Calculated properties

trigonal ordered Zn0.5Hg0.5S in P3m1, No. 156, with the lattice vectors of CdHgS2 / PBE / mean NN distance: 2.512 Å / mean Zn-site bond distance (CN = 4): 2.520 Å
cubic ordered Cd0.25Hg0.75Se in P-43m, No. 215, -1% (001) biaxial strain / LDA / lowest optical phonon frequency at Γ (imaginary shown as negative): 16.52 1/cm
Ni2In-type MnNiGe / PBE / magnetization M: 0.99 μB/atom
monoclinic ordered GaP0.5As0.5 in Cm, No. 8, +1.5% (001) biaxial strain / PBE / maximum first-shell As–neighbour separation r_max: 2.503 Å / lattice strain perpendicular to the (001) planes: -0.978 %
monoclinic Sc2O3 / MACE-MPA-0 (machine-learned potential) / volume: 11.4 Å³/atom [experimental value: Sc2O3 (Ia-3): volume 11.80 Å³/atom (diffraction)]
hexagonal AuCd in P63/mmc, No. 194 / PBE+D3(BJ) / E_f: -0.09 eV/atom [experimental value: AuCd (phase not stated): formation enthalpy -9.28 kcal/mol (298.15 K)]
AlN in Pa-3 / PBEsol / computed Eg (direct): 2.333 eV [experimental value: AlN (F-43m): smallest direct gap 5.93 eV (film, spectroscopic ellipsometry)]
monoclinic GeTi3O8 in C2, No. 5 / PBEsol / mean Ti-site bond distance (CN = 4): 1.802 Å